Calculated properties

WC gives orthorhombic AuAg$_{4}$Al intermetallic in Cmmm a lowest zone-center optical phonon frequency (negative if imaginary) of 71.87 cm⁻¹.
r²SCAN+D3(BJ)-ATM+SOC gives a (100) slab of tetragonal HfNbPd intermetallic in P4/nmm (6.8 Å slab) a vacuum work function of 3.52 eV.
hybrid DFT (HSE06) gives $\mathrm{Sc_{Al}}$ in tetragonal AlN (aluminum nitride) in P4$_{2}$/mnm (substituted fraction x = 1/32) a ΔE$_{sub}$ of -0.06 eV.
DFT (r2SCAN) predicts that $\mathrm{v_{Sb}}^{0}$ (next to 3 Al and 1 Ga) in trigonal Ga$_{3}$AlP$_{2}$Sb$_{2}$ in P3m1 (cell size N$_{atoms}$ = 32) has an average outward breathing displacement of the defect's nearest neighbours of -0.180 angstrom and a largest atomic shift in the host crystal of 0.446 angstrom.
WC predicts that orthorhombic Na$_{3}$H$_{2}$I in Immm has a CBM effective mass of 0.47 m_0.
r²SCAN+SOC predicts that $\mathrm{Zr_{Nb}}$ in trigonal HfNb$_{2}$C$_{3}$ (hafnium niobium carbide) in P$\bar{3}$m1 (substituted fraction x = 1/8) has a ΔE$_{sub}$ of -0.76 eV.
DFT (PBEsol) gives a (010) slab of orthorhombic Pt$_{5}$Ni intermetallic in Cmmm (17.4 Å slab) a vacuum work function of 5.71 eV.
DFT (PBEsol) predicts that the (0001) surface of Nb2Co3Zn2 in R-3m (19.0 Å film) has a net magnetization of 0.09 Bohr magnetons per atom.
DFT (PBEsol) gives $\mathrm{Cr_{Mo}}$ in cubic TiTaWMo intermetallic in F$\bar{4}$3m (substituted fraction x = 1/8) a N(E) within ~0.4 eV of E$_{F}$ of 1.168 states/eV per atom, a degree of spin polarisation around E$_{F}$ of -1.79 %, a cell spin magnetic moment of 0.749 Bohr magnetons and a maximum spin magnetic moment on a single atom of 0.712 Bohr magnetons.
hybrid DFT (HSE06) predicts that a (100) slab of monoclinic TiTa$_{2}$W$_{2}$Mo$_{4}$ intermetallic in C2/m (6.4 Å slab) has a computed electronic band gap of 0.00 eV.
HISS predicts that LaZnGa3 in I4mm has a N(E) within ~0.4 eV of E$_{F}$ of 0.197 states/eV per atom.
In the lab, AgIn5Se8 (P-42m) shows a band gap of 1.1 eV (polycrystal, UV-vis absorption edge). PBE0 gives AgIn5Se8 in P-42m a computed electronic band gap of 1.76 eV.
DFT (PBEsol) predicts that a sheet of InSb2Se (remark: doubtful) has a vacuum work function of 5.31 eV.
DFT (PBEsol) gives K2PdCd2Cl8 in C2/m a ΔH$_{f}$ of -1.26 eV/atom.
hybrid DFT (HSE06) gives tetragonal Mg$_{2}$ScZn intermetallic in P4mm a N(E) within ~0.4 eV of E$_{F}$ of 0.486 states/eV per atom.
hybrid DFT (HSE06) predicts that Fe substituting for Mn in HMnOCl in Cmc21 (1 in 8) has a ΔE$_{sub}$ of 0.91 eV.
hybrid DFT (HSE06) gives a (101) slab of tetragonal RhCu$_{4}$Al$_{5}$ intermetallic in P4/m (10.9 Å slab) a N(E) within ~0.2 eV of E$_{F}$ of 0.253 states/eV per atom.
DFT-LDA gives Rh2AuIn in P4/mmm a N(E) within ~0.4 eV of E$_{F}$ of 0.876 states/eV per atom.
hybrid DFT (HSE06) predicts that orthorhombic Hf$_{4}$CN in Cmmm has a N(E) within ~0.2 eV of E$_{F}$ of 0.315 states/eV per atom.
hybrid DFT (HSE06) gives tetragonal MgZr$_{3}$Ti$_{2}$ intermetallic in P4/mmm a N(E) within ~0.2 eV of E$_{F}$ of 0.740 states/eV per atom.
DFT (PBEsol) predicts that Ag3Cu2 in P4mm (remark: without LO-TO splitting) has a maximum zone-center phonon frequency (no LO-TO splitting) of 228 cm⁻¹.
r²SCAN+SOC predicts that ScTi2Al4 in I4/mmm has a N(E) within ~0.4 eV of E$_{F}$ of 0.826 states/eV per atom.
Experimentally, YTaO4 (P2/c) has an optical gap of 5.1 eV (at an unstated temperature, from absorption and luminescence, on a powder). DFT-LDA gives $\mathrm{Cd_{Y}}$ in M'-YTaO$_{4}$ (substituted fraction x = 1/4) a computed widest DOS gap near the Fermi level E$_{F}$ of 3.892 eV and a computed energy gap between occupied and unoccupied states of 0.000 eV.
DFT (PBEsol) predicts that a neutral Sc interstitial in ScFeSi in P4/nmm (24-atom cell) has a N(E) within ~0.4 eV of E$_{F}$ of 0.824 states/eV per atom.